Calculated properties

Formula  Symmetry  System  Method  Remark  Result  experiment
SnGeSb2S5  R3m  -  rVV10  -  average volume per atom 25.1 Å³/atom  -
CdPdAu6  I4/mmm  -  DFT (LDA)  -  average volume per atom 16.6 Å³/atom  -
GaAl3N4  R3m  +2% (0001) biaxial strain  GW (G0W0 from PBE)  -  computed band gap 4.14 eV  GaAl3N4 (alloy, P63mc): band gap 5.2 eV (film, doped, 295 K, photoluminescence)
Co3Al  Fm-3m  -  TM  -  net magnetic moment μ 1.06 μB per atom  -
CdMnTe2  Pmm2  same cell size and shape as CdZnTe2  r2SCAN+rVV10  -  net magnetic moment μ 1.25 μB per atom  -
TiZn2Si  P4/mmm  -2% biaxial strain in the (001) plane  SOGGA  -  lowest q = 0 optical phonon frequency ν_opt (minus sign if imaginary) 165.6 cm^-1  -
Cu3AgCl4  I-42m  under biaxial strain of +1.6% in the (001) plane, other dimensions fixed  DFT-HSE06  -  computed Eg^dir 2.159 eV; energy relative to the unstrained structure 2.918 meV/atom; average of the two in-plane principal stresses (tension taken as positive) 1.287 GPa  -
ScZrZnCd  I4/mmm  -  r2SCAN+SOC  -  ΔHf -0.26 eV atom⁻¹  -
Zr3ScAu4  I4mm  -  DFT-PBEsol  -  electronic DOS in a window of about ±0.4 eV centered on the Fermi energy 0.676 states/eV per atom; Voigt–Reuss–Hill shear modulus 57.82 GPa; VRH Young's modulus 151.3 GPa; maximum zone-centre vibrational frequency of the computational cell 236.6 cm^-1; Hill-averaged Poisson ratio 0.309; longitudinal sound velocity vl (polycrystalline) 4.186 km/s  -
HfNbRuZn  I4/mmm  -  MS-PBEl  -  average volume per atom 16.5 Å³/atom  -
CsLuRuH6  F-43m  -  DFT-r2SCAN  -  average volume per atom 12.5 Å³/atom  -
fcc Ca  Fm-3m  uniaxial ε_[111] = +3%, ε⊥ = 0  HSEsol  -  electronic DOS in a window of about ±0.2 eV centered on the Fermi energy 0.966 states/eV per atom; average Fermi velocity 5.692 10⁵ m/s  -
rhombohedral LaFeO3  R-3c  -  DFT-PBEsol  doubtful  average volume per atom 11.2 Å³/atom  LaFeO3 (Pnma): volume 12.11 Å³/atom (diffraction)
LaYSe4  C2/m  -  HISS  -  average electron effective mass 0.42 m₀  -
Pt3Au2Cu  P-3m1  uniaxial strain ∥ [1-100]: -1.5%  SevenNet-l3i5 (machine-learned potential)  -  lowest q = 0 optical phonon frequency ν_opt (minus sign if imaginary) 21.36 cm^-1  -
Al3GaSb2Bi2  Fmm2  -  PET-OMat-S (machine-learned potential)  without LO-TO splitting  ω_max(Γ) 304 cm^-1  -